A-La$_{2}$O$_{3}$ ([1$\bar{1}$00] axis strained uniaxially by +0.75%) was studied in HSE, where its computed minimum direct energy gap equals 5.406 eV, its energy relative to the unstrained structure equals 0.237 meV atom⁻¹ and its uniaxial normal stress (compression negative) equals 0.586 GPa. In experiments on La2O3 (C-form, Ia-3), the optical gap is 5.6 eV (film, onset of strong absorption, UV absorption edge).
Within PET-MAD-S 1.6+D3(BJ) (machine-learned potential), ThO2 (Fm-3m) (-1.5% uniaxial strain along [111]) is found to have an orientation-averaged phonon thermal conductivity at room temperature of 13.56 W/m-K, a lattice thermal conductivity perpendicular to the c axis at room temperature of 12.86 W/m-K, a c-axis lattice thermal conductivity at room temperature of 14.97 W/m-K and a direction-averaged lattice contribution to the thermal conductivity at room temperature with every element isotopically pure of 13.57 W/m-K. Experiment gives unstrained ThO2 (Fm-3m) a thermal conductivity of 0.126 W/(cm K) (ceramic, 303 K, sintered, density 9.525 g/cm3, not porosity-corrected), a thermal conductivity of 13 W/(m K) (300 K, density 9110 kg/m3) and a thermal conductivity of 14 W/(m K) (300 K).